Simulation summary

Q: What does GLLB-SC give for Na2Zn3(SeO3)4 in C2/c (on the r2SCAN structure)?
A: The computed band gap Eg is 6.0 eV.

Task: estimate the TASK result for cubic NiO (at the r2SCAN+U geometry).
Answer: computed band gap Eg 2.2 eV
In experiments on NiO (Fm-3m), the band gap is 4.2 eV (probably optical gap).

Q: What does RPBE give for ScCo2 in Fd-3m?
A: The formation energy from the elements is -0.3 eV per atom.
In the lab, it shows a formation enthalpy of -0.3368 eV/atom (powder, direct synthesis calorimetry).

Task: estimate the r²SCANh result for Si.
Answer: ε_inf 11.1
Experimentally, it has an electronic permittivity of 11.9 (optical frequency).

Task: estimate the r²SCAN+rVV10 with independent particles and HSE06's gap, where absorption reaches 1 per μm result for CsCuS6 in P-1 (on the r2SCAN+rVV10 structure) (remark: by direct transitions alone, 0.23 eV above the indirect gap).
Answer: computed Eg,opt 2.09 eV
As measured, it has a band gap of 2.2 eV.

Task: estimate the SCAN result for ε-Cu3Sn in Cmcm.
Answer: formation energy from the elements 0.0 eV per atom
Experimentally, Cu3Sn (ε) has a formation enthalpy of -30 kJ/mol.

Task: estimate the RPBE result for K2AgIn3Se6 in C2/c.
Answer: volume per atom 34 Å³/atom
Experiment gives it a volume of 29.69 Å³/atom (293 K, diffraction).

Q: What does DFT-PBEsol give for TbPO4 in I41/amd (remark: 4f levels left out)?
A: The computed smallest valence-to-conduction band separation at the same k-point is 6.00 eV.